{"compound": "CePaTi2O8", "space_group": "I-4", "method": "r2SCAN meta-GGA", "mean atomic volume [A^3/atom]": 12.5}
{"compound": "LaSc₅Al₃", "space_group": "P6₃/mcm", "method": "r2SCAN meta-GGA", "mean atomic volume [A^3/atom]": 22.7}
{"compound": "VSe₂", "space_group": "P6₃/mmc", "method": "r²SCAN+rVV10", "mean atomic volume [A^3/atom]": 20.5}
{"compound": "BaIrIn₃", "space_group": "I4mm", "method": "r2SCAN meta-GGA", "mean atomic volume [A^3/atom]": 26.9}
{"compound": "CoInZrS₃", "space_group": "Cmcm", "method": "r2SCAN meta-GGA", "mean atomic volume [A^3/atom]": 21.0}
{"compound": "Ba5Bi2Sb", "space_group": "Pbam", "method": "r²SCAN+rVV10", "mean atomic volume [A^3/atom]": 43.9}
{"compound": "Sb₂(SO₄)₃", "space_group": "R-3c", "observed": "Sb2(SO4)3 (P21/c): volume = 12.96 Å³/atom (diffraction)", "method": "r2SCAN meta-GGA", "mean atomic volume [A^3/atom]": 14.8}
{"compound": "Mg4In5", "space_group": "I4/mmm", "method": "r2SCAN meta-GGA", "mean atomic volume [A^3/atom]": 23.5}
{"compound": "CaIn₂Bi₂", "space_group": "I4/mmm", "method": "r²SCAN+rVV10", "mean atomic volume [A^3/atom]": 30.8}
{"compound": "C₁₈H₁₃NO₄", "space_group": "P-1", "method": "r²SCAN+rVV10", "mean atomic volume [A^3/atom]": 9.2}
{"compound": "TlYSeS", "space_group": "P-6m2", "method": "r²SCAN+rVV10", "mean atomic volume [A^3/atom]": 27.1}
{"compound": "SrAuZnSi₂", "space_group": "I-4m2", "method": "r2SCAN meta-GGA", "mean atomic volume [A^3/atom]": 19.3}
{"compound": "Na6PdF8", "space_group": "Fm-3m", "method": "r2SCAN meta-GGA", "mean atomic volume [A^3/atom]": 13.2}
{"compound": "CsLi₂Br₃", "space_group": "Immm", "method": "r²SCAN+rVV10", "mean atomic volume [A^3/atom]": 28.3}
{"compound": "Sc₃Rh₂In", "space_group": "P4/mmm", "method": "r2SCAN meta-GGA", "mean atomic volume [A^3/atom]": 18.6}
{"compound": "Mg₄Ir₂InSn", "space_group": "P-6m2", "method": "r2SCAN meta-GGA", "mean atomic volume [A^3/atom]": 19.2}
{"compound": "ZnMnAlS₄", "space_group": "Imma", "method": "r2SCAN meta-GGA", "mean atomic volume [A^3/atom]": 18.2}
{"compound": "Pd₆Cu₂B", "space_group": "Fm-3m", "method": "r2SCAN meta-GGA", "mean atomic volume [A^3/atom]": 13.8}
{"compound": "Tl₂Cu₂Zr₃S₈", "space_group": "C2/m", "method": "r2SCAN meta-GGA", "mean atomic volume [A^3/atom]": 22.6}
{"compound": "Ni3Pd13", "space_group": "Amm2", "method": "r2SCAN meta-GGA", "mean atomic volume [A^3/atom]": 14.3}
{"compound": "P₂N₆H₁₀S", "space_group": "P2₁/c", "method": "r²SCAN+rVV10", "mean atomic volume [A^3/atom]": 9.3}
{"compound": "MnIr₂Ga₈", "space_group": "C2/m", "method": "r2SCAN meta-GGA", "mean atomic volume [A^3/atom]": 17.8}
{"compound": "Zr₂FeCu", "space_group": "Fm-3m", "method": "r2SCAN meta-GGA", "mean atomic volume [A^3/atom]": 16.9}
{"compound": "BaCaPt8B2", "space_group": "P6/mmm", "method": "r2SCAN meta-GGA", "mean atomic volume [A^3/atom]": 16.7}
{"compound": "NiMnV₂O₇", "space_group": "C2", "method": "r²SCAN+U", "mean atomic volume [A^3/atom]": 12.2}
{"compound": "CaYIr", "space_group": "C2/m", "method": "r2SCAN meta-GGA", "mean atomic volume [A^3/atom]": 26.6}
{"compound": "CaMg₂Rh₃O₈", "space_group": "R3m", "method": "r2SCAN meta-GGA", "mean atomic volume [A^3/atom]": 11.7}
{"compound": "Au₆ZnSn₂", "space_group": "Cmmm", "method": "r2SCAN meta-GGA", "mean atomic volume [A^3/atom]": 20.0}
{"compound": "SrDy₂CuO₅", "space_group": "Pnma", "observed": "volume = 13.41 Å³/atom (diffraction)", "method": "r2SCAN meta-GGA", "mean atomic volume [A^3/atom]": 13.2}
{"compound": "CsBF₄", "space_group": "Pnma", "observed": "volume = 18.12 Å³/atom (diffraction)", "method": "r2SCAN meta-GGA", "mean atomic volume [A^3/atom]": 17.7}
{"compound": "InAl₄Se₇", "space_group": "Pmn2₁", "method": "r²SCAN+rVV10", "mean atomic volume [A^3/atom]": 27.1}
{"compound": "Nb₄PTe₄", "space_group": "Pbam", "method": "r²SCAN+rVV10", "mean atomic volume [A^3/atom]": 26.1}